Calculated properties

When Cs4Au4Se7 (#26) (nonmagnetic calculation) is calculated with DFT (r2SCAN), the calculated direct band gap is 0.51 eV.

When PbSb2O6-type SrSb2O6 (P-31m) is calculated with hybrid DFT (HSE06), the calculated direct band gap is 5.13 eV, the calculated SOC-corrected band gap is 4.90 eV, the theoretical density is 5.43 g/cm³ and the energy relative to the most stable decomposition products is -127 meV atom⁻¹. Experiment gives it a band gap of 5.0 eV (powder, optical).

When anti-Ruddlesden-Popper Ca4Sb2O is calculated with DFT (r2SCAN), the calculated direct band gap is 1.54 eV.

We ran DFT (r2SCAN) on BiInO4 (#13) and found that its calculated direct band gap is 0.22 eV.

When CsDyZnSe3 (Cmcm) is calculated with hybrid DFT (HSE06) (remark: 4f levels left out), the calculated direct band gap is 3.10 eV and the calculated SOC-corrected band gap is 2.97 eV.

When Ga4Al2O9 (#165) is calculated with hybrid DFT (HSE06), the calculated direct band gap is 5.77 eV.

We ran hybrid DFT (HSE06) on BaPdS2 (Cmcm) and found that its calculated direct band gap is 1.31 eV and its calculated SOC-corrected band gap is 1.31 eV.

When Sr2CaWO6 (I4/m) is calculated with hybrid DFT (HSE06), the calculated direct band gap is 4.64 eV, the calculated SOC-corrected band gap is 4.59 eV, the theoretical density is 5.95 g/cm³ and the energy relative to the most stable decomposition products is 19 meV atom⁻¹. In the lab, Sr2CaWO6 (P21/c) shows a band gap of 3.6 eV (powder, diffuse reflectance).

When Ba4SbCl5 (#31) is calculated with hybrid DFT (HSE06), the calculated direct band gap is 1.71 eV and the calculated SOC-corrected band gap is 1.68 eV.

We ran DFT (r2SCAN) on KCu2VS4 (#40) and found that its calculated direct band gap is 1.35 eV.

We ran hybrid DFT (HSE06) on PtAl7W12O48 (#1) and found that its calculated direct band gap is 2.46 eV.

We ran hybrid DFT (HSE06) on CaMgGeO4 (#62) and found that its calculated direct band gap is 5.53 eV and its calculated SOC-corrected band gap is 5.53 eV.

We ran r²SCAN+rVV10 on Be2Ge2As3P (#5) and found that its calculated direct band gap is 1.31 eV.

We ran hybrid DFT (HSE06) on PbZrO4 (#13) and found that its calculated direct band gap is 3.43 eV and its calculated SOC-corrected band gap is 3.30 eV.

We ran hybrid DFT (HSE06) on Pb3SnTe4 (#123) and found that its calculated direct band gap is 0.67 eV.

When Tl3TaSe2S2 (P-421m) is calculated with hybrid DFT (HSE06), the calculated direct band gap is 2.99 eV.

We ran hybrid DFT (HSE06) on Ba4Ti3O10 (#42) and found that its calculated direct band gap is 4.23 eV, its theoretical density is 5.99 g/cm³ and its energy relative to the most stable decomposition products is 12 meV atom⁻¹.

When B1 PbTe is calculated with HSEsol, the calculated direct band gap is 1.03 eV, the theoretical density is 8.32 g/cm³ and the energy relative to the most stable decomposition products is -256 meV atom⁻¹. Measurements on it find a smallest direct gap of 0.32 eV (rocksalt, 300 K, direct) and a density of 8.2379 g/cm³ (single crystal, 303.2 K).

We ran hybrid DFT (HSE06) on Ca6Si2O (#14) and found that its calculated direct band gap is 1.15 eV.

We ran hybrid DFT (HSE06) on K2Pb2Te3 (C2/c) and found that its calculated direct band gap is 1.17 eV.

When NaSrYWO6 (#216) is calculated with hybrid DFT (HSE06), the calculated direct band gap is 3.98 eV and the calculated SOC-corrected band gap is 3.87 eV.

We ran hybrid DFT (HSE06) on wurtzite AlN (P63mc) and found that its calculated direct band gap is 5.60 eV. In the lab, it shows a band gap of 6.2 eV (adamantine, 300 K).

We ran r²SCAN+U on brannerite-type ThTi2O6 and found that its calculated direct band gap is 3.85 eV.

We ran hybrid DFT (HSE06) on Ag2ZnSnSeS3 (Cm) and found that its calculated direct band gap is 1.13 eV.